First-principles data

LAK predicts that Mo1 N2 V1 (P63/mmc) has a computed E_g of 0.00 eV.

MACE-MPA-0 (machine-learned potential) predicts that Fe1 Mn1 O6 P2 (R3) (-1% (0001) biaxial strain) (remark: doubtful: it relaxed to a cell whose proportions differ from the given one's by over 8%) has an energy difference ΔE with respect to the unstrained lattice of 0.848 meV per atom and a mean in-plane normal stress in the tension-positive convention of -0.657 GPa.

GGA-PBEsol predicts that BaAlSiH (P3m1) (+3% biaxial strain in the (10-10) plane, other dimensions held) has a lowest zone-centre optic mode frequency (negative when imaginary) of 128.8 cm⁻¹.

GGA-PBEsol predicts that Pt3 Si2 Zn3 (Pmmm) has a ΔH_f of -0.32 eV atom⁻¹.

PBE0 gives Cl1 O3 Rb1 (R3m) (+0.8% [1-100] uniaxial strain) a computed E_g of 7.76 eV.

GGA-PBEsol predicts that szomolnokite (H2FeSO5) ([100]–[010] shear strain: +0.75%) (remark: not the ground state) has a largest on-site spin moment of 3.505 μB, an energy difference ΔE with respect to the unstrained lattice of 0.048 meV per atom and a shear stress τ of 0.187 GPa.

In experiments on unstrained I1 S1 Sb1 (Pnma), the volume is 29.73 Å³/atom (diffraction). rev-vdW-DF2 gives I1 S1 Sb1 (P21/m) (-1% [100] uniaxial strain) a volume per atom of 33.4 A^3/atom.

rev-vdW-DF2 gives In2B2N3P (P-6m2) a crystallographic density D_x of 4.157 g/cm3, a mean NN distance of 2.120 Å, a lattice parameter along the a axis of 3.671 Å, a unit cell dimension c of 11.10 Å and an In-site bond length averaged over the 3 nearest neighbours of 2.119 Å.

GGA-PBEsol predicts that Ag3 Cu3 Sn2 (Pmm2) has a density of states within about 0.2 eV of the Fermi energy of 0.263 states/eV per atom.

MACE-MPA-0 (machine-learned potential) gives C2 Cr3 Fe3 Ga2 (P-4m2) (remark: without LO-TO splitting) a highest phonon wavenumber at q = 0 (without LO–TO splitting) of 550 cm⁻¹.

GGA-PBE predicts that Gd2 O3 (P-3m1) (constrained to the La2O3 lattice) has a largest on-site spin moment of 6.821 μB.

PET-OMat-S (machine-learned potential) gives TiNbNi3Al3 (R3m) a lowest zone-centre optic mode frequency (negative when imaginary) of 82.96 cm⁻¹.

MACE-MPA-0 (machine-learned potential) predicts that Al1 Cd2 Cu1 (Pm) has a lowest zone-centre optic mode frequency (negative when imaginary) of 42.07 cm⁻¹.

rigid-ion Morse (force field) predicts that Al1 O3 Sc1 (R3c) (-1.5% (0001) biaxial strain) has an energy difference ΔE with respect to the unstrained lattice of 7.055 meV per atom and a mean in-plane normal stress in the tension-positive convention of -7.629 GPa.

GGA-PBE predicts that C4 Cr1 Ta1 Ti2 (Cmmm) has a density of states within about 0.4 eV of the Fermi energy of 0.310 states/eV per atom and a largest on-site spin moment of 1.517 μB.

BLYP predicts that Ag1 C1 Ga1 (F-43m) has a ΔH_f of 1.12 eV atom⁻¹.

GGA-PBE predicts that Ir1 Nb2 O8 Ru1 (Cmmm) (-1.5% [010] uniaxial strain) has a net magnetization of 0.07 μB per atom.

GGA-PBEsol gives ordered In0.75Ga0.25P (Amm2) (atomic ordering with C2 symmetry) a crystallographic density D_x of 4.649 g/cm3, a mean NN distance of 2.453 Å, a lattice parameter along the a axis of 4.075 Å, a unit cell dimension b of 8.161 Å and a unit cell dimension c of 11.56 Å.

GGA-PBE predicts that Al2 Ga2 N5 Sc1 (R3m) has a ΔH_f of -1.05 eV atom⁻¹.

PBE+SOC gives SnGe3 (Cm) (+3% shear strain between [001] and [100]) a computed E_g of 0.00 eV.

HSE06@PBE gives Hf1 S8 Sn3 (R-3m) (uniaxial ε_[1-100] = -1.5%, ε_⊥ = 0) a computed E_g (direct) of 1.528 eV.

mBJ gives Ca1 Hf2 O6 Sn1 (Amm2) an electron effective mass m* of 0.97 mₑ.

r²SCAN gives MnFe2 (P-3m1) (-4.5% biaxial strain in the (0001) plane) a density of states within about 0.2 eV of the Fermi energy of 1.521 states/eV per atom, a ⟨v_F⟩ of 3.112 10⁵ m/s, an energy difference ΔE with respect to the unstrained lattice of 104.9 meV per atom and a mean in-plane normal stress in the tension-positive convention of -40.14 GPa.

GGA-PBEsol predicts that a free-standing 2D crystal of Cd1 Cl4 Mn1 (+3.6% in-plane biaxial strain) has a CBM depth below vacuum of 4.47 eV.

GGA-PBE gives Pb2 S3 Sn1 (Immm) ((001)-plane biaxial strain: +4.5%, cell clamped out of plane) an energy difference ΔE with respect to the unstrained lattice of 37.91 meV per atom and a mean in-plane normal stress in the tension-positive convention of 4.596 GPa.

TPSS predicts that SrCaNi5Zn5 (Cmm2) (+1.5% uniaxial strain along [100]) has a volume per atom of 15.3 A^3/atom.

WC gives MoP (P-6m2) (-2.4% biaxial strain in the (0001) plane) a density of states within about 0.2 eV of the Fermi energy of 0.349 states/eV per atom, a ⟨v_F⟩ of 6.843 10⁵ m/s, an energy difference ΔE with respect to the unstrained lattice of 20.12 meV per atom and a mean in-plane normal stress in the tension-positive convention of -9.823 GPa.

When unstrained K2Se (Fm-3m) is measured, the volume is 37.69 Å³/atom (diffraction). SevenNet-0 (machine-learned potential) predicts that antifluorite K2Se (-1.5% (001) biaxial strain) has a volume per atom of 38.1 A^3/atom.

GGA-PBE gives γ-TiH (P42/mmc) (+3% biaxial strain in the (001) plane) a density of states within about 0.2 eV of the Fermi energy of 0.640 states/eV per atom, a ⟨v_F⟩ of 2.444 10⁵ m/s, an energy difference ΔE with respect to the unstrained lattice of 9.612 meV per atom and a mean in-plane normal stress in the tension-positive convention of 4.872 GPa.

r2SCAN+D3(BJ) gives MgSn5O6 (P4mm) (-1.5% biaxial strain in the (001) plane) an ε_⊥ (normal to the (001) plane) of 1.394 %.

GGA-PBE gives Ca1 Mn1 Pb2 (I-4m2) (-1% (001) biaxial strain) a net magnetization of 0.00 μB per atom.

HSE06@PBE gives ordered Ga0.8Al0.2P (Imm2) (-0.5% (010) biaxial strain) a computed E_g (direct) of 2.367 eV.